HSE06 gives Cu3AgZn2Zr2Se8 (C2) a theoretical E_gap of 1.72 eV.
HSE06 predicts that cubic Rb3Bi has a theoretical E_gap of 0.51 eV.
HSE06 gives the Ga2Al3As3Sb2 (100) surface (Imm2) (6.2-Å-thick slab) a theoretical E_gap of 0.42 eV.
HSE06 gives the molybdenum platinum carbide Mo2PtC (P-3m1) a theoretical E_gap of 0.00 eV.
HSE06 predicts that a (11-20) slab of Ba-Mg-Ag-Ga compound BaMg2Ag2Ga2 (R-3m) (11.3-Å-thick slab) has a theoretical E_gap of 0.00 eV.
OFR2 gives the hafnium tungsten oxide HfWO4 (Cmmm) a theoretical E_gap of 0.00 eV.
HSE06@PBE predicts that the calcium zinc phosphide CaZn2P2 (P-3m1) has a theoretical E_gap of 1.61 eV.
HSE06 predicts that the (010) surface of PbSnSTe (P21/m) (8.6 Å film) has a theoretical E_gap of 1.50 eV.
WC predicts that Ag2HgGeS2Te2 (C2) (remark: doubtful: the gap is so narrow that the bands may be crossed or inverted) has a theoretical E_gap of 0.09 eV.
HISS gives a 2D slab of YSiTe3 (P-31m) (1 layer thick) a theoretical E_gap of 1.93 eV.
HSE06 gives the (110) surface of Sr2Sn3O8 (C2/m) (11.1 Å film) a theoretical E_gap of 3.61 eV.
HSEsol predicts that the (010) surface of V2Ti2O7 (P-1) (10.0 Å film) has a theoretical E_gap of 2.06 eV.
GW (G₀W₀@r2SCAN) predicts that a 2D slab of HRhS2 (Pmn21) (1 layer thick) has a theoretical E_gap of 1.67 eV.
r2SCAN+SOC predicts that the (001) surface of SrGa2Al (Pnma) (17.2 Å film) has a theoretical E_gap of 0.00 eV.
Experiment gives bulk TiO2 (rutile, P42/mnm) a band gap of 3.0 eV. PBEsol predicts that the rutile TiO2 (001) surface (7.4-Å-thick slab) has a theoretical E_gap of 1.54 eV.
BEEF-vdW gives the lutetium palladium platinum silicide Lu2PdPtSi2 (Pc) a theoretical E_gap of 0.00 eV.
r²SCAN predicts that the (110) surface of Rb4HfTe4 (I-42m) (15.7 Å film) has a theoretical E_gap of 2.61 eV.
HSE06 predicts that the (010) surface of Cd2ZnWO6 (P21/c) (8.2 Å film) has a theoretical E_gap of 3.52 eV.
When BaIn2O4 (monoclinic, P21/c) is measured, the band gap is 2.8 eV (powder, diffuse reflectance). PBEsol gives BaIn2O4 (P21/m) a theoretical E_gap of 2.20 eV.
HSE06 gives AlGa7Ge4O20 (P2) a theoretical E_gap of 4.53 eV.
HSE06 predicts that Pd3Ni3GeSi2 (P-62m) has a theoretical E_gap of 0.00 eV.
HISS predicts that the (001) surface of Sc5ZrRu6 (Immm) (20.2 Å film) has a theoretical E_gap of 0.00 eV.
PBEsol predicts that the Sc2Fe2CSn2 (010) surface (C2/m) (6.7-Å-thick slab) has a theoretical E_gap of 0.00 eV.
HSE06 predicts that a (110) slab of Co-Ni-Cu compound CoNi5Cu4 (P4/mmm) (7.0-Å-thick slab) has a theoretical E_gap of 0.00 eV.